Computed values

At the DFT (r2SCAN) level, Cd₆S₂Se₃Te (space group P3m1, No. 156) shows a lattice constant a of 4.325 Å and a c lattice constant of 21.22 Å. At the DFT (r2SCAN) level, an In substitutional on Ge in Mg₂Co₂Ge (space group P4/mbm, No. 127) (In doping level: 12.5%) (remark: doubtful: the cells may be in different spin or electronic states, so their differences needn't come from the stated change) shows a lattice constant a of 6.008 Å, a c lattice constant of 4.226 Å, an average distance from the dopant site to its 4 nearest neighbors of 2.576 Å and a ΔV/V (per-atom volumes) of 3.744 %. At the DFT (r2SCAN) level, a Hf substitutional on Sc in ScBiO₄ (space group Cmmm, No. 65) (sublattice concentration 1/4) shows a lattice constant a of 6.792 Å, a b-axis lattice constant of 6.980 Å and a c lattice constant of 3.323 Å. According to DFT (PBEsol), Ni substituting for Co in L12 TaCo3 (space group Pm-3m) (1 in 24) has a lattice constant a of 3.591 Å, an average distance from the dopant site to its 12 nearest neighbors of 2.545 Å and a ΔV/V (per-atom volumes) of 0.112 %. At the DFT (r2SCAN) level, a P substitutional on Se in Zr₅Sb₃Se (space group P6₃/mcm, No. 193) (sublattice concentration 1/4) shows a lattice constant a of 8.532 Å, a c lattice constant of 6.128 Å, an average distance from the dopant site to its 6 nearest neighbors of 2.600 Å and a ΔV/V (per-atom volumes) of -0.403 %. At the DFT (r2SCAN) level, a Sn substitutional on Ge in Y₄Ge₂N (space group I4/mmm, No. 139) (sublattice concentration 1/10) shows a lattice constant a of 4.585 Å, a c lattice constant of 15.36 Å, an average distance from the dopant site to its 9 nearest neighbors of 3.237 Å and a ΔV/V (per-atom volumes) of 1.011 %. According to hybrid DFT (HSE06), Ge substituting for Ga in AuGaS2 (space group Cc) (1 in 8) has a lattice constant a of 8.615 Å, a b-axis lattice constant of 8.792 Å, a c lattice constant of 6.396 Å, an average distance from the dopant site to its 4 nearest neighbors of 2.439 Å and a ΔV/V (per-atom volumes) of 1.370 %. At the DFT (r2SCAN) level, LaCoGe₃ (space group I4mm, No. 107) shows a lattice constant a of 4.341 Å and a c lattice constant of 9.853 Å. In experiments on LaCoGe3 (I4mm), a = 4.351, c = 9.872 Å (tetragonal BaNiSn3 type, 300 K, powder X-ray diffraction). According to DFT (r2SCAN), a Mn substitutional on Fe (site 2 of 2) in 6H-BaFeO₃ (sublattice concentration 1/6) has a lattice constant a of 5.637 Å, a c lattice constant of 13.70 Å, an average distance from the dopant site to its 6 nearest neighbors of 1.915 Å and a ΔV/V (per-atom volumes) of 0.687 %. At the DFT (r2SCAN) level, In2Al (space group Fddd) shows a lattice constant a of 5.692 Å, a b-axis lattice constant of 9.460 Å, a c lattice constant of 20.82 Å, a mass density of 6.082 g cm⁻³, an average nearest-neighbor distance of 2.922 Å and a shortest nearest-neighbor distance of 2.764 Å. At the DFT (r2SCAN) level, a Ni substitutional on Pd in Y₂Pd₂In (space group P4/mbm, No. 127) (sublattice concentration 1/12) shows a lattice constant a of 7.716 Å, a c lattice constant of 3.662 Å, an average distance from the dopant site to its 9 nearest neighbors of 2.888 Å and a ΔV/V (per-atom volumes) of -0.802 %. According to DFT (r2SCAN), a Cl substitutional on S (site 2 of 3) in Ag₂BiInS₄ (space group Pmn2₁, No. 31) (Cl doping level: 12.5%) has a lattice constant a of 8.757 Å, a b-axis lattice constant of 7.032 Å, a c lattice constant of 6.923 Å, an average distance from the dopant site to its 4 nearest neighbors of 2.856 Å and a ΔV/V (per-atom volumes) of 2.470 %. At the r²SCAN+rVV10 level, a P substitutional on Te (next to 3 As and 3 Sn) in Sn₂As₂Te₅ (space group P3̄m1, No. 164) (sublattice concentration 1/20) shows a lattice constant a of 4.209 Å, a c lattice constant of 16.96 Å, an average distance from the dopant site to its 6 nearest neighbors of 2.882 Å and a ΔV/V (per-atom volumes) of -2.223 %. According to DFT (r2SCAN), ordered Hf₀.₇₅Ti₀.₂₅C (space group C2/m, No. 12) has a lattice constant a of 5.603 Å, a b-axis lattice constant of 3.235 Å and a c lattice constant of 21.13 Å. At the DFT (r2SCAN) level, Fe₂TlSnO₆ (space group R3, No. 146) shows a lattice constant a of 5.361 Å and a c lattice constant of 14.19 Å. At the DFT (r2SCAN) level, Ca₂RuNiGe₂ (space group P4̄m2, No. 115) shows a lattice constant a of 4.108 Å and a c lattice constant of 6.954 Å. At the DFT (r2SCAN) level, Na substituting for Li in K2Li2RhO4 (space group C2/m) (25% Na) shows a lattice constant a of 12.14 Å, a b-axis lattice constant of 3.285 Å, a c lattice constant of 6.065 Å, an average distance from the dopant site to its 4 nearest neighbors of 2.146 Å and a ΔV/V (per-atom volumes) of 6.850 %. At the DFT (r2SCAN) level, ZrNiCuZn (space group F4̄3m, No. 216) shows a lattice constant a of 6.111 Å. At the DFT (r2SCAN) level, S substituting for As (6-fold site) in SrCaZnAs2 (space group Cmc21) (1 in 12) shows a lattice constant a of 4.307 Å, a b-axis lattice constant of 16.43 Å, a c lattice constant of 7.072 Å, an average distance from the dopant site to its 2 nearest neighbors of 2.585 Å and a ΔV/V (per-atom volumes) of -0.285 %. According to DFT (r2SCAN), a Cl substitutional on Te (site 3 of 4) in BeZn₃Te₄ (space group P3m1, No. 156) (sublattice concentration 1/16) has a lattice constant a of 4.225 Å, a c lattice constant of 13.98 Å, an average distance from the dopant site to its 4 nearest neighbors of 2.607 Å and a ΔV/V (per-atom volumes) of -0.351 %. At the DFT (r2SCAN) level, La₂MoO₆ (space group P2₁/c, No. 14) shows a lattice constant a of 5.564 Å, a b-axis lattice constant of 6.259 Å and a c lattice constant of 9.152 Å. At the DFT (PBEsol) level, MoInO4 (space group P21/c) shows a lattice constant a of 7.535 Å, a b-axis lattice constant of 5.199 Å, a c lattice constant of 7.443 Å, a mass density of 6.388 g cm⁻³, an average nearest-neighbor distance of 1.945 Å and a conventional unit-cell parameter β of 101.5 deg. At the DFT (PBEsol) level, a Ni substitutional on vanadium (site 1 of 4) in ZrTiV₂N₄ (space group R3m, No. 160) (Ni doping level: 8.33%) shows a lattice constant a of 3.009 Å, a c lattice constant of 58.26 Å and a ΔV/V (per-atom volumes) of 0.601 %. At the hybrid DFT (HSE06) level, a Si substitutional on O (site 4 of 4) in monoclinic lanthanum tantalate (sublattice concentration 1/16) shows a lattice constant a of 7.935 Å, a b-axis lattice constant of 5.800 Å, a c lattice constant of 7.682 Å, an average distance from the dopant site to its 2 nearest neighbors of 2.128 Å and a ΔV/V (per-atom volumes) of 6.707 %.